Simulation summary

crystal & symmetry & system & functional & result & experimental value \\
\hline
SrF2 & Pnma & - & GGA-PBEsol & electron band mass 0.48 m_0 & - \\
CuFe$_6$Sn$_4$ & R-3m, no. 166 & at 10 GPa & PET-OMat-S (machine-learned potential) & atomic volume 15 Å³ per atom & - \\
Se & P3121 & +3% biaxial strain in the (0001) plane & PBE+D3(BJ) & atomic volume 26 Å³ per atom & unstrained Se (P3121): volume = 26.10 Å³/atom (diffraction) \\
ordered In$_{0.5}$Ga$_{0.5}$P$_{0.5}$Sb$_{0.5}$ & Pmm2, no. 25 & - & GGA-PBEsol & length of lattice vector a 4.186 Å; unit-cell edge length b 4.253 Å; c 6.030 Å; density 5.217 g cm⁻³; average nearest-neighbour interatomic distance 2.519 Å; minimum first-shell coordination distance d$_{min}$ of Sb 2.618 Å & - \\